orthorhombic Ba2InSbSe5 (Cmc21, orthorhombic) / HSEsol / formation energy -1.3 eV per atom
BaTe4O9 (C2/c) / revPBE+D3 / formation energy -1.3 eV per atom
cubic sodium bromate (P213, cubic) / BEEF-vdW / formation energy -0.6 eV per atom; vs experiment: formation enthalpy -334 kJ/mol, or -0.693 eV per atom (at 298 K, from a table of selected values)
B11 TiAg (P4/nmm, tetragonal) / rVV10 / formation energy -0.1 eV per atom; vs experiment: formation enthalpy -3.199 kJ/mol (powder, direct synthesis calorimetry)
monoclinic YCd4O(BO3)3 (Cm, monoclinic) / optB86b-vdW / formation energy -2.2 eV per atom
Pd2TiIn (Fm-3m) / revTPSS / formation energy -0.6 eV per atom
tetragonal Sc-Au compound ScAu2 (I4/mmm, tetragonal) / optB86b-vdW / formation energy -0.9 eV per atom; vs experiment: formation enthalpy -250.2 kJ/mol (high-temperature direct synthesis calorimetry)
MAX-phase Ti2GeC / revPBE / formation energy -0.8 eV per atom
alpha-vanadium hemicarbide / HSEsol / formation energy -0.6 eV per atom; vs experiment: V2C (phase not stated): formation enthalpy -0.512 eV/atom (298 K)
orthorhombic Ba2YGaTe5 (barium yttrium gallium telluride) (Cmc21, orthorhombic) / DFT-PBE / formation energy -1.3 eV per atom
cubic Laves phase LaIr2 / optB88-vdW / formation energy -0.8 eV per atom
orthorhombic La-Ni compound La3Ni (Pnma, orthorhombic) / r2SCAN+D4 / formation energy -0.2 eV per atom; vs experiment: formation enthalpy -52.1 kJ/mol, or -0.135 eV/atom
RbTiO(PO4) (Pna21) / DFT-PBE / formation energy -2.6 eV per atom
monoclinic Pb7O4(BO3)Br3 (C2/c, monoclinic) / DFT-PBE (remark: it relaxed far from the starting structure) / formation energy -1.3 eV per atom
cubic yttrium sesquioxide (Ia-3, cubic) / HSE06+D3 / formation energy -3.8 eV per atom; vs experiment: formation enthalpy -455.4 kcal/mol (cubic, 298 K)
triclinic Hg7InS6Cl5 (P-1, triclinic) / optB88-vdW / formation energy -0.5 eV per atom